## BaTiTe2H2 (Pmm2), +1.5% biaxial strain in the (100) plane
SevenNet-0 (machine-learned potential) results
remark: without LO-TO splitting
highest Γ-point phonon frequency: 1788 1/cm

## orthorhombic Ni3Cu3Sn2 (Pmm2, #25)
DFT (r2SCAN) results
theoretical band-gap energy: 0.00 eV

## monoclinic As2Te3 (arsenic(III) telluride) (C2/m, #12)
hybrid DFT (HSE06) results
theoretical smallest direct gap: 0.796 eV
experiment: band gap 1.0 eV (298 K)

## monoclinic SnGeSiN4 (Pm, #6), ε = +1% along [100], all other strain components zero
PBE+D3(BJ) results
remark: doubtful
directionally averaged hole effective mass (harmonic mean): 3.026 m0

## CrB-type CaSi (Cmcm), at 6 GPa
PET-OMat-S (machine-learned potential) results
remark: without LO-TO splitting
highest Γ-point phonon frequency: 424 1/cm
experiment: CaSi (Cmcm): highest zone-centre phonon 355.9 cm⁻¹ (film, micro-Raman at room temperature)

## tetragonal TaNb2WRu2 (P4mm, #99)
SevenNet-l3i5 (machine-learned potential) results
softest optical mode frequency at q = 0 (negative if unstable): 28.39 1/cm

## trigonal SrAl2Si2 (P-3m1, #164), (0001)-plane biaxial strain: -1.5%
DFT-PBE results
theoretical band-gap energy: 0.00 eV

## tetragonal Pb2ZrTiO6 (lead zirconate titanate 50/50) (P4mm, #99), (001)-plane biaxial strain: -2%
DFT-PBE results
a-axis lattice constant: 5.547 Å
c lattice constant: 4.757 Å
density: 7.369 g cm⁻³
average nearest-neighbour interatomic distance: 2.027 Å
shortest bond length from O to its first coordination sphere: 1.740 Å
largest O–ligand distance in the first coordination shell: 2.094 Å

## rhombohedral YCdInO4 (R3m, #160), same cell size and shape as ScCdInO4
DFT (r2SCAN) results
theoretical smallest direct gap: 1.867 eV

## ScFe6Sn6 (P6/mmm)
DFT (LDA) results
DOS within ~0.4 eV of EF: 0.923 states/eV per atom
spin polarisation near the Fermi level: -32.56 %
largest on-site spin moment: 2.060 μB

## trigonal Li2Mn2Al2O7 (P-31c, #163)
PBE+U results
net magnetization: 0.61 μB/atom

## orthorhombic BaSrZrTiO6 (Pmmm, #47)
DFT-PBE results
a-axis lattice constant: 4.116 Å
length of lattice vector b: 5.771 Å
c lattice constant: 5.775 Å
density: 5.570 g cm⁻³
average nearest-neighbour interatomic distance: 2.183 Å